Computed values

formula & symmetry & method & remark & highest Γ-point phonon frequency [cm-1] & experiment \\
\hline
MgNiGe2O6 & R3 & r2SCAN+U & without LO-TO splitting & 711 & - \\
defect chalcopyrite cadmium indium telluride & - & r2SCAN+rVV10 & without LO-TO splitting & 177 & CdIn2Te4 (I-42m): highest zone-centre phonon = 169 cm⁻¹ (infrared reflectivity) \\
KCaBO$_3$ & C2/c, No. 15 & r2SCAN0 & without LO-TO splitting & 1242 & - \\
cassiterite (tin(IV) oxide) & - & r2SCANh & without LO-TO splitting & 782 & highest zone-centre phonon = 776 cm⁻¹ (rutile, B2g Raman) \\
Sc$_2$V$_3$O$_8$ (scandium vanadium oxide) & C2/m, No. 12 & DFT-r2SCAN & without LO-TO splitting & 708 & - \\
NaScSnO$_4$ (sodium scandium tin oxide) & Pmc2$_1$, No. 26 & HSEsol & without LO-TO splitting & 730 & - \\
Bi$_2$Sb$_2$Te$_3$Se$_3$ & R3m, No. 160 & r2SCAN+rVV10 & without LO-TO splitting & 184 & - \\
La$_3$Si$_6$N$_{11}$ & P4bm, No. 100 & DFT-r2SCAN & without LO-TO splitting & 1144 & - \\
MgCd7Te8 & F-43m & HSEsol & without LO-TO splitting & 249 & - \\
BaBi$_2$O$_6$ (barium bismuth oxide) & P-31m, No. 162 & PBE0 & without LO-TO splitting & 599 & - \\
trirutile cobalt(II) antimonate & - & r2SCAN+U & without LO-TO splitting & 793 & - \\
CuTaO$_3$ (copper tantalum oxide) & R-3c, No. 167 & r2SCANh & without LO-TO splitting & 879 & - \\
Mn$_3$WO$_6$ (manganese tungsten oxide) & R-3, No. 148 & r2SCAN+U & without LO-TO splitting & 806 & - \\
Zn$_3$BeS$_4$ (zinc beryllium sulfide) & I-42m, No. 121 & B3LYP & without LO-TO splitting & 488 & - \\
YBiO$_3$ (yttrium bismuth oxide) & R3c, No. 161 & r2SCANh & without LO-TO splitting & 625 & - \\
GeSiS$_3$ & P2$_1$/c, No. 14 & DFT-r2SCAN & without LO-TO splitting & 606 & - \\